Calculated properties

AlIn3Na4S8 in R-3m, No. 166 / DFT (r2SCAN) / V/N 20 A^3/atom
C7H12Cl3NO4S in P-1, No. 2 / r²SCAN+rVV10 / V/N 11 A^3/atom
Bi2GeLa7N2 in I4/mmm, No. 139 / r²SCAN+rVV10 / V/N 28 A^3/atom
Cl4CrF2Rb2 in Fmmm, No. 69 / r²SCAN+U+rVV10 / V/N 24 A^3/atom
AgCl4CsRb in Cmcm, No. 63 / r²SCAN+rVV10 / V/N 30 A^3/atom
C3Mo2Sc4Zn3 in C2/c, No. 15 / DFT (r2SCAN) / V/N 15 A^3/atom
HfVB4 in P6/mmm / DFT (r2SCAN) / V/N 9 A^3/atom
As2Cs2CuK3 in P6_3/mmc, No. 194 / r²SCAN+rVV10 / V/N 36 A^3/atom
Sr2MgPt4Sn3 in P-4m2 / DFT (r2SCAN) / V/N 23 A^3/atom
F11OV3 in P2_1, No. 4 / r²SCAN+U+rVV10 / V/N 12 A^3/atom
In2Pt2Y in P4/nmm, No. 129 / DFT (r2SCAN) / V/N 21 A^3/atom
FeIr2Pt in C2/m, No. 12 / DFT (r2SCAN) / V/N 14 A^3/atom
Fe9Mo2Sc in R-3m, No. 166 / DFT (r2SCAN) / V/N 13 A^3/atom
Rb2LiPuBr6 in P21/c / r²SCAN+rVV10 / V/N 33 A^3/atom
Ti5Nb2 in C2/c / DFT (r2SCAN) / V/N 18 A^3/atom
PtRhScSn in I-4m2, No. 119 / DFT (r2SCAN) / V/N 17 A^3/atom
Zr4IrC2 in Cmcm / DFT (r2SCAN) / V/N 16 A^3/atom
AmBaCu3O6Sr in P4mm, No. 99 / DFT (r2SCAN) / V/N 14 A^3/atom
FO5PbSeV in Pbca, No. 61 / DFT (r2SCAN) / V/N 14 A^3/atom [measured: volume = 14.46 Å³/atom (293 K, diffraction)]
Np2Rb3Te6Y in C2/m, No. 12 / r²SCAN+rVV10 / V/N 38 A^3/atom
Ba3O9PuU2 in Cm, No. 8 / r²SCAN+U / V/N 17 A^3/atom
LaS6Sr2U in P2_1/c, No. 14 / r²SCAN+rVV10 / V/N 27 A^3/atom
Hf2AuC in R-3m / DFT (r2SCAN) / V/N 16 A^3/atom
MoSe4Te4W3 in P-6m2, No. 187 / r²SCAN+rVV10 / V/N 23 A^3/atom